{"compound": "FeV2TeS5", "space_group": "Cm, no. 8", "method": "vdW-DF", "formation energy from the elements [eV atom⁻¹]": -0.69}
{"compound": "In2ZnN", "space_group": "Cmcm, no. 63", "system": "uniaxial strain ∥ [100]: -3%", "method": "DFT-PBEsol", "DOS near E_F (about ±0.2 eV) [states/eV per atom]": 0.218, "strain energy [meV per atom]": 6.433, "applied uniaxial stress (σ > 0 for tension) [GPa]": -4.131}
{"compound": "CO2", "space_group": "R-3m", "system": "at 1 GPa", "method": "DD-PBE0", "remark": "doubtful: the result may have an error that comes from the set-up or the analysis", "median photon energy hν for optical transitions [eV]": 16.30}
{"compound": "cubic perovskite BaMoO3", "method": "PET-MAD-S 1.6 (machine-learned potential)", "volume [A^3/atom]": 13.2}
{"compound": "MgVN2", "space_group": "P63/mmc, no. 194", "method": "DFT-PBEsol", "volume [A^3/atom]": 9.0}
{"compound": "ordered In0.5Al0.5Cl3", "space_group": "C2, no. 5", "method": "vdW-DF2", "K_0 [GPa]": 20}
{"compound": "V3GaC", "space_group": "Cmcm, no. 63", "method": "DFT-PBEsol", "real refractive index (589 nm)": 3.299, "real refractive index (193 nm)": 1.898}
{"compound": "V3MoC4", "space_group": "P4/mmm, no. 123", "system": "keeping the V3CrC4 lattice", "method": "MACE-MPA-0 (machine-learned potential)", "K_0 [GPa]": 445}
{"compound": "AsCl3", "space_group": "R-3, no. 148", "system": "under an applied pressure of 8 GPa", "method": "G0W0+BSE", "BSE refractive index at 589 nm": 2.365}
{"compound": "W3CoNi4", "space_group": "P4/mmm, no. 123", "method": "PET-OMat-S (machine-learned potential)", "formation energy from the elements [eV atom⁻¹]": 0.09}
{"compound": "Chevrel-phase UMo6S8", "system": "ε_biax = +3% in the (10-10) plane", "method": "DFT-PBEsol", "unit-cell edge length c [Å]": 11.66, "density ρ [g cm⁻³]": 6.677, "mean distance to the closest neighbouring atom [Å]": 2.437, "minimum first-shell coordination distance d_min of U [Å]": 2.805, "maximum first-shell U–neighbour separation r_max [Å]": 2.996, "out-of-plane strain ε_⊥ for the (10-10) orientation [%]": -2.477, "observed": "unstrained UMo6S8 (rhombohedral, R-3): a = 9.05, c = 11.32 Å (hexagonal axes)"}
{"compound": "V4W", "space_group": "I4/m, no. 87", "method": "PET-OMat-S (machine-learned potential)", "formation energy from the elements [eV atom⁻¹]": -0.03}
{"compound": "C10H10Cl2HgN6O2", "space_group": "P-1, no. 2", "system": "under an applied pressure of 6 GPa", "method": "r²SCAN+D3(BJ)", "volume [A^3/atom]": 8.9, "observed": "C10H10Cl2HgN6O2 (P-1) at ambient pressure: volume 11.54 Å³/atom (298 K, diffraction)"}
{"compound": "BaAlO3", "space_group": "Pm-3m", "method": "TPSS", "formation energy from the elements [eV atom⁻¹]": -2.62}
{"compound": "CaFe2Si2", "space_group": "I4/mmm", "method": "PBEsol+SOC", "magnetic moment [μB per atom]": 0.27}
{"compound": "Cd3S2Se", "space_group": "P63mc, no. 186", "method": "DFT (LDA)", "remark": "doubtful: it includes the strain energy of another functional's geometry", "formation energy from the elements [eV atom⁻¹]": -0.61}
{"compound": "GdPd2In3", "space_group": "P6/mmm, no. 191", "method": "DFT-PBEsol", "formation energy from the elements [eV atom⁻¹]": -0.56}
{"compound": "YTiNO2", "space_group": "I212121", "method": "DFT-PBEsol", "K_0 [GPa]": 201}
{"compound": "ordered PbZr0.5Ti0.5N2", "space_group": "P4mm, no. 99", "system": "keeping the Ba2ZrTiN4 lattice", "method": "hybrid DFT (HSE06)", "theoretical minimum direct band gap [eV]": 0.999, "direction-averaged hole mass m_h (harmonic mean) [m0]": 0.303}
{"compound": "Al5Te6", "space_group": "C2/m, no. 12", "system": "keeping the In5Te6 lattice", "method": "r²SCAN-L", "DOS near E_F (about ±0.4 eV) [states/eV per atom]": 0.330}
{"compound": "NbTiMoCo", "space_group": "P4mm, no. 99", "method": "PET-OMat-S (machine-learned potential)", "remark": "without LO-TO splitting", "highest-frequency Γ mode without LO–TO splitting [1/cm]": 287}
{"compound": "BaCa2MgSnSiO8", "space_group": "P3, no. 143", "method": "DFT-PBEsol", "theoretical band-gap energy [eV]": 3.23}
{"compound": "Mg2SiGeO6", "space_group": "C2/m", "method": "DFT-PBEsol", "formation energy from the elements [eV atom⁻¹]": -2.41}
{"compound": "GeSb6S10", "space_group": "R-3m, no. 166", "system": "under an applied pressure of 0.5 GPa", "method": "hybrid DFT (HSE06)", "theoretical minimum direct band gap [eV]": 0.726}